Calculated properties

When Be substituting for Si in scheelite-type ZrSiO4 (1/4 substitution) is calculated with B1WC, the computed max. energy gap near EF is 3.773 eV, the computed electronic gap between occupied and empty levels is 1.269 eV, the net spin magnetic moment per cell is 2 Bohr magnetons and the maximum spin magnetic moment on a single atom is 0.629 Bohr magnetons. Measurements on undoped ZrSiO4 (I41/amd) find a band gap of 7.1 eV (estimate from synchrotron-excited luminescence spectra).
We ran SOGGA on Ba6PtS5 [C2/m, No. 12] and found that its computed max. energy gap near EF is 2.484 eV and its computed electronic gap between occupied and empty levels is 2.484 eV.
We ran HSE06 on Ti substituting for vanadium (site 3 of 3) in Ba2V3O9 [P21, No. 4] (1/6 substitution) and found that its computed max. energy gap near EF is 3.398 eV, its computed electronic gap between occupied and empty levels is 3.398 eV, its net spin magnetic moment per cell is 1 Bohr magnetons and its maximum spin magnetic moment on a single atom is 0.792 Bohr magnetons.
When Sc2CdSnO6 [R3, No. 146] is calculated with SCAN, the computed max. energy gap near EF is 3.221 eV and the computed electronic gap between occupied and empty levels is 3.221 eV.